Simulation summary

compound & space group & system & functional & remark & result & measured \\
\hline
monoclinic GeZr$_2$O$_6$ & Cm, #8 & - & BLYP & - & average high-frequency dielectric constant 4.574; n$_∞$ (orientational average) 2.139 & - \\
tetragonal Sr$_5$SSe$_4$ & I4/mmm, #139 & under an applied pressure of 3 GPa & r2SCAN+D4 & - & average high-frequency dielectric constant 4.728; n$_∞$ (orientational average) 2.174; signed birefringence (n$_ε$ − n$_ω$) -0.002 & - \\
orthorhombic KNa$_2$H$_2$F & Amm2, #38 & - & r2SCAN+D4 & - & average high-frequency dielectric constant 2.459; n$_∞$ (orientational average) 1.568 & - \\
monoclinic Tl$_2$In$_3$Br$_3$I$_2$ & C2/m, #12 & - & r2SCAN & - & average high-frequency dielectric constant 5.489; n$_∞$ (orientational average) 2.343 & - \\
monoclinic InAl$_2$P$_2$Sb & Cm, #8 & - & PBEsol & doubtful & average high-frequency dielectric constant 10.71; n$_∞$ (orientational average) 3.273 & - \\
GaAl2N3 & Imm2 & - & PBEsol & - & average high-frequency dielectric constant 5.010; n$_∞$ (orientational average) 2.238 & GaAl2N3 (alloy, P63mc): refractive index 2.211 (film, along c, prism coupling at 632.8 nm) \\
orthorhombic RbNaH$_2$ & Amm2, #38 & - & r2SCAN & - & average high-frequency dielectric constant 2.799; n$_∞$ (orientational average) 1.673 & - \\
trigonal NaRhS$_2$ & P$\bar{3}$m1, #164 & +1% uniaxial strain parallel to [11$\bar{2}$0] & PBEsol & doubtful & average high-frequency dielectric constant 11.51; n$_∞$ (orientational average) 3.393 & - \\